{"compound": "In7P2Sb5", "space_group": "#160", "method": "PET-MAD-S 1.6+D3(BJ) (machine-learned potential)", "remark": "metallic, and in good metals electrons carry most of the heat; the lattice part leaves out scattering by electrons, so may be too high", "frequency of the lowest Γ-point optical mode (negative values denote imaginary frequencies) [cm-1]": 21.11, "Tr(κL)/3 at room temperature [W m-1 K-1]": 9.018, "lattice contribution to the thermal conductivity normal to the c axis at room temperature [W m-1 K-1]": 9.262, "c-axis phonon thermal conductivity κph at room temperature [W m-1 K-1]": 8.530, "κl,avg (300 K, no isotope scattering) [W m-1 K-1]": 9.057}
{"compound": "ZrTi", "space_group": "#187", "system": "periodic 3/3 multilayer", "method": "vdW-DF-C09", "density of states within about 0.4 eV of the Fermi energy [states/eV per atom]": 1.290}
{"compound": "Sb3AlPAs3", "space_group": "R3m", "method": "PBEsol", "remark": "without LO-TO splitting", "highest-frequency Γ mode without LO–TO splitting [cm-1]": 386}
{"compound": "Ta", "space_group": "#229", "system": "+1.2% strain applied along the [111] axis", "method": "r²SCAN", "volume [Å³ per atom]": 18.2, "measured": "unstrained Ta (Im-3m): volume = 18.01 Å³/atom (diffraction)"}
{"compound": "TaSi", "space_group": "#109", "system": "using the TaAs cell parameters", "method": "PBEsol", "remark": "without LO-TO splitting", "highest-frequency Γ mode without LO–TO splitting [cm-1]": 379}
{"compound": "HfMoNi6", "space_group": "#187", "method": "HSE06", "frequency of the lowest Γ-point optical mode (negative values denote imaginary frequencies) [cm-1]": 102.1}
{"compound": "WCo2Cu", "space_group": "#139", "method": "MACE-MPA-0 (machine-learned potential)", "remark": "without LO-TO splitting", "highest-frequency Γ mode without LO–TO splitting [cm-1]": 242}
{"compound": "Sn2PbSiO8", "space_group": "#65", "method": "PBEsol", "remark": "without LO-TO splitting", "highest-frequency Γ mode without LO–TO splitting [cm-1]": 757}